Calculated properties

* Ag3Ca (I4/mmm, no. 139): DFT (PBE) DOS near EF (about ±0.2 eV) 0.392 states/eV per atom, mean carrier speed at the Fermi energy 8.831 10⁵ m/s
* molybdenum(IV) sulfide (MoS2), nanosheet, fixed TaS2 cell: DFT (PBE) ionization energy 5.65 eV
* Pd2CoCa2Sb4 (I4/mmm, no. 139): DFT (PBE) net magnetic moment μ 0.08 μ_B/atom
* FeB-type zirconium monosilicide, (010) plane strained biaxially by +0.75%: PET-OMAD-S (machine-learned potential) V/N 17.5 A^3/atom [experimental value: unstrained ZrSi (Pnma): volume = 17.41 Å³/atom (diffraction)]
* CrAuS2 (P-3m1, no. 164): DFT (PBE) (remark: doubtful) DOS near EF (about ±0.2 eV) 0.125 states/eV per atom, spin polarization near the Fermi level 65.84 %
* Sb2WO6 (Aea2), +1% biaxial strain in the (010) plane: PET-OMat-S (machine-learned potential) (remark: doubtful: it relaxed to a cell whose proportions differ from the given one's by over 8%) V/N 14.6 A^3/atom [experimental value: unstrained Sb2WO6 (P-1): volume = 14.04 Å³/atom (295 K, diffraction)]
* potassium hexafluorobismuthate (KBiF6) (P42/mcm, no. 132): HSE06@PBE calculated band-gap energy 5.22 eV
* Cr2PtSe2Te4 (P3m1), +3% biaxial strain in the (0001) plane: rev-vdW-DF2 V/N 24.4 A^3/atom